DFT results

alpha-LiAlO2 (space group R-3m), (11-20) surface, 5.6 Å film | r²SCAN+D4 | calculated Eg (direct): 4.133 eV
ZrPI (space group #156) | AM05 | calculated Eg (direct): 1.657 eV
zinc-blende mercury sulfide, (110) facet, t_film = 6.2 Å | GGA-PBE | calculated Eg (direct): 0.888 eV; vs measured: HgS (F-43m): optical gap = 0.54 eV (film, absorption edge from transmission and reflection)
rhombohedral bismuth(III) selenide (space group #166), free-standing 2D crystal, layer count 3 | HSE06@PBE | calculated Eg (direct): 0.870 eV; vs measured: Bi2Se3 (tetradymite-type layered, R-3m): optical gap = 0.63 eV (few layers, film, 3 layers, optical absorption)
LaLuO3 (lanthanum lutetium oxide) (space group #11) | PBE0@PBE | calculated Eg (direct): 6.760 eV; vs measured: LaLuO3 (perovskite, Pnma): optical gap = 5.6 eV
ZnHgSSe (space group P3m1) | PBE+D3(BJ) | calculated Eg (direct): 0.189 eV
PdSe2 (palladium diselenide) (space group #205), (001) facet, t_film = 6.2 Å | r2SCAN meta-GGA (remark: doubtful: the gap is so narrow that the bands may be crossed or inverted) | calculated Eg (direct): 0.726 eV
Mg3ZnO4 (space group #12), (010) facet, t_film = 4.5 Å | PBEsol+D3(BJ) | calculated Eg (direct): 0.701 eV
HfSSe (space group P3m1), sheet, 4 layers | PBE0@PBE | calculated Eg (direct): 3.183 eV
ZrSnS4, slab model of the (110) surface, parent-cubic {100} orientation, with a thickness of about 8 Å | r2SCAN meta-GGA | calculated Eg (direct): 1.218 eV
PdP2 (palladium diphosphide) (space group #15) | GGA-PBEsol | calculated Eg (direct): 0.548 eV
SiC (silicon carbide) (space group #187) | GGA-PBEsol | calculated Eg (direct): 1.827 eV; vs measured: SiC (cubic, F-43m): smallest direct gap = 6.0 eV (300 K)